Simulation summary

Calculations on Ta$_{3}$PdPt$_{2}$ [P4/mmm] with DFT (PBEsol) yield an incompressibility of 257 GPa.
Calculations on La$_{5}$TiSe$_{4}$ [I4/m] with PET-OMat-S (machine-learned potential) yield an incompressibility of 54 GPa.
With PET-OMAD-S (machine-learned potential), we obtain for KTlCa$_{2}$Br$_{6}$ [R3] an incompressibility of 21 GPa.
With DFT (PBEsol), we obtain for La8P2Te4SeS [C2/m] an incompressibility of 70 GPa.
With DFT (PBEsol), we obtain for Hf$_{6}$Sn$_{2}$As [P-62m] an incompressibility of 133 GPa.
With DFT (PBEsol), we obtain for AlB2-type tungsten diboride an incompressibility of 342 GPa. When WB2 (P63/mmc) is measured, the bulk modulus is 349 GPa (powder, ultrasonic).
With DFT (r2SCAN), we obtain for ordered Cd$_{0.125}$Hg$_{0.375}$Zn$_{0.5}$Se [P3m1] an incompressibility of 56 GPa.
Calculations on MnFe$_{2}$Zn [P4/mmm] with SevenNet-0 (machine-learned potential) yield an incompressibility of 149 GPa.
With rigid-ion Morse (force field), we obtain for perovskite magnesium metagermanate an incompressibility of 219 GPa. Experimentally, it has a bulk modulus of 229 GPa (perovskite).
Calculations on HfCr$_{4}$Al$_{3}$ [P4/mmm] with DFT (r2SCAN) yield an incompressibility of 125 GPa.
Calculations on Fe7Pd [I4/mmm] with DFT (r2SCAN) yield an incompressibility of 181 GPa.
Calculations on K$_{2}$MgGeS$_{4}$ [I-42m] with PET-MAD-S 1.6 (machine-learned potential) yield an incompressibility of 29 GPa.
With DFT (r2SCAN), we obtain for Lu$_{3}$O$_{4}$I [P4/mmm] an incompressibility of 69 GPa.
Calculations on titanium(IV) selenide [R-3m] with DFT (LDA) yield an incompressibility of 44 GPa.
Calculations on Pb2LaTaO6 [R-3] with hybrid DFT (HSE06) yield an incompressibility of 96 GPa.
With DFT (PBEsol), we obtain for Ba$_{2}$Pd$_{2}$Ag [C2/c] (keeping the Sr$_{2}$Pd$_{2}$Ag lattice) an incompressibility of 73 GPa.
Calculations on MgHfPd2 [Fm-3m] with BLYP yield an incompressibility of 121 GPa.
Calculations on Be$_{2}$Si$_{2}$BiAs$_{3}$ [C2] with SevenNet-l3i5 (machine-learned potential) yield an incompressibility of 61 GPa.
Calculations on Pb$_{2}$SnCdTe$_{4}$ [R-3m] with SevenNet-0 (machine-learned potential) yield an incompressibility of 40 GPa.
With SevenNet-0 (machine-learned potential), we obtain for Rb$_{4}$AuH$_{3}$ [Fmmm] an incompressibility of 9 GPa.
Calculations on PdNi$_{12}$Ag$_{3}$ [P4/mmm] with DFT (PBEsol) yield an incompressibility of 198 GPa.
With DFT (r2SCAN), we obtain for Hf$_{7}$Te [Fm-3m] an incompressibility of 111 GPa.
With DFT (r2SCAN), we obtain for CrRu$_{3}$ [Pmmn] an incompressibility of 319 GPa.
Calculations on Ti2N2BrI [Pmm2] with rev-vdW-DF2 yield an incompressibility of 45 GPa.
Calculations on Cr$_{4}$Al [I4/m] with hybrid DFT (HSE06) yield an incompressibility of 242 GPa.
With MACE-MPA-0 (machine-learned potential), we obtain for Rb$_{2}$PdNiH$_{6}$ [P-3m1] an incompressibility of 28 GPa.
With DFT (r2SCAN), we obtain for KHCl$_{2}$ [R-3m] an incompressibility of 13 GPa.
Calculations on Cu$_{6}$ZnGa [P-6m2] with PET-OMAD-S (machine-learned potential) yield an incompressibility of 137 GPa.
Calculations on Al$_{4}$RuCo$_{4}$Ni [P4/mmm] with PET-OMat-S (machine-learned potential) yield an incompressibility of 177 GPa.
Calculations on Ta$_{4}$RhSi [I422] with hybrid DFT (HSE06) yield an incompressibility of 237 GPa.
Calculations on Ta3AgAu [Cm] with PET-OMAD-S (machine-learned potential) yield an incompressibility of 182 GPa.
Calculations on BaAu2 [P6/mmm] (on the lattice of BaGe2) with MACE-MPA-0 (machine-learned potential) yield an incompressibility of 54 GPa.